DFT (r2SCAN) predicts that CaCl2-type O$_2$Pt has a calculated band gap of 0.78 eV. Experiment gives O2Pt (P-3m1) a band gap of 1.3 eV (film, optical).
optB88-vdW predicts that a two-dimensional structure of H$_2$ILa (R$\bar{3}$m, rhombohedral) (2 layers) has a calculated band gap of 2.09 eV.
hybrid DFT (HSE06) predicts that the (110) surface of Rb2LaOsO6 (Fm-3m) (12.1 Å film) has a calculated band gap of 0.00 eV.
SCAN predicts that AgO$_2$Rb (Cmcm, orthorhombic) has a calculated band gap of 1.49 eV.
hybrid DFT (HSE06) predicts that Ag$_2$BaSe$_3$SnTe (P1, triclinic) has a calculated band gap of 0.63 eV.
hybrid DFT (HSE06) predicts that AlS$_2$Sn(11$\bar{2}$0) (R$\bar{3}$m, rhombohedral) (5.2 Å film) has a calculated band gap of 0.00 eV.
PBE0 gives AlGa$_4$NP$_4$ (P1, triclinic) a calculated band gap of 3.04 eV.
HSE06+D3 gives HfZrSe3Te (C2/m) a calculated band gap of 0.39 eV.
HSE12s predicts that La$_2$RhSn$_4$(110) (Amm2, orthorhombic) (6.5 Å film) has a calculated band gap of 0.00 eV.
DFT (r2SCAN) predicts that AgAuBaMg(11$\bar{2}$0) (R3m, rhombohedral) (4.7 Å film) has a calculated band gap of 0.00 eV.
hybrid DFT (HSE06) gives AgAu$_3$Pd$_3$(0001) (P6$_3$/m, hexagonal) (11.7 Å film) a calculated band gap of 0.00 eV.
hybrid DFT (HSE06) gives a (10$\bar{1}$1)-oriented film of B$_2$Mg (about 11 Å thick, with Sc for the outermost Mg) a calculated band gap of 0.00 eV.